DFT results

PBEsol run on FeCs₃Se₄ [I4/mmm, #139] (remark: not the ground state; doubtful: two programs disagree under PBEsol) finished: maximum local spin moment = 2.743 μB
HSE06 run on AgCo₂ [I4/mmm, #139] (remark: doubtful: it includes the strain energy of another functional's geometry) finished: enthalpy of formation = 0.2 eV per atom
r2SCAN run on Au3Cu2 [R-3m] finished: atomic volume = 15 Å^3/atom
LDA run on C₇H₈N₄S [P2₁, #4], at 2 gigapascals finished: calculated band gap = 2.3 eV
HSEsol run on NiW₃Mo₂ [Amm2, #38], at 8 gigapascals finished: atomic volume = 14 Å^3/atom
vdW-DF run on Rh₃Nb₂ [Immm, #71] (remark: doubtful: it includes the strain energy of another functional's geometry) finished: enthalpy of formation = -0.4 eV per atom
SevenNet-0 (machine-learned potential) run on Al₃SbAs₂ [P3̄m1, #164], ordered, space group P3̄m1, 17% unlike pairs finished: enthalpy of formation = -0.2 eV per atom
rev-vdW-DF2 run on Hg₂PbS₂Se [C2, #5] finished: directionally averaged hole effective mass (harmonic mean) = 0.613 m_0
LDA run on NiCoCaSi₂ [I4̄, #82] (remark: doubtful: it includes the strain energy of another functional's geometry) finished: relative energy vs. I4̄m2 ordering = -6.741 meV atom⁻¹
PET-OMat-S (machine-learned potential) run on AlNi₆S₂ [I4mm, #107] finished: lowest zone-center optical phonon frequency (negative if imaginary) = 40.30 cm-1
rev-vdW-DF2 run on Sb2Se2S [R3m] finished: C33 = 41.41 GPa, C44 = 25.95 GPa, ν (Hill average) = 0.239
HSE06 run on PtYb [Pm3̄m, #221] finished: atomic volume = 21 Å^3/atom; vs measured: PtYb (Pnma): volume 20.63 Å³/atom (diffraction)
CAM-B3LYP run on Al₃InSb₃As [P3m1, #156] finished: calculated Eg^dir = 2.870 eV
PET-OMAD-S (machine-learned potential) run on InGeSb [R3m, #160] finished: enthalpy of formation = 0.1 eV per atom
AM05+SOC run on FeAuBi4 [P2/m], on the lattice of FeAuSb4 finished: calculated band gap = 0.0 eV
PET-OMAD-S (machine-learned potential) run on V₄W [I4/m, #87] finished: atomic volume = 14 Å^3/atom
HSE06 run on Cd₄Rh₂Mn [P4/mmm, #123], in the MnRh₂Ga₄ lattice finished: net magnetization = 0.0 μ_B/atom
MVS run on HgPb₃Te₄ [P4̄3m, #215] finished: average electron effective mass = 0.23 m_0
rVV10 run on C₈H₂F₄O₄ [C2/m, #12], at 4.5 gigapascals (remark: doubtful) finished: average electron effective mass = 2.99 m_0
PBEsol run on ordered MgS₀.₈Te₀.₂ [I4̄, #82] finished: median of the optical transition energies = 6.158 eV
PBEsol run on Fe2Pd2Ni3 [C2/m] finished: cell length a = 8.193 Å, b-axis lattice constant = 3.597 Å, unit cell dimension c = 5.753 Å, mass density = 9.906 g cm⁻³, mean nearest-neighbor separation = 2.512 Å, β angle of the conventional unit cell = 98.09 °
MACE-MPA-0+D3(BJ) (machine-learned potential) run on BaBi2O4 [R-3m] finished: atomic volume = 21 Å^3/atom
LDA run on C₅H₁₃Cl₃N₂Cd [P2₁, #4] finished: directionally averaged hole effective mass (harmonic mean) = 3.150 m_0
SevenNet-l3i5 (machine-learned potential) run on PtMn [P4/mmm], +0.75% uniaxial strain along [100] finished: strain energy Es = 0.166 meV atom⁻¹, uniaxial normal stress (compression negative) = 0.423 GPa